* alpha-Bi2Te3: optB86b-vdW longitudinal speed of sound 2.65 km/s, transverse speed of sound 1.55 km/s, Debye temperature 150 K [experiment: longitudinal speed of sound 2600 m/s (bulk reference value), transverse speed of sound 1.55 km/s (polycrystal, 300 K, resonant ultrasound), Debye temperature 155 K (calorimetric, low-temperature limit)]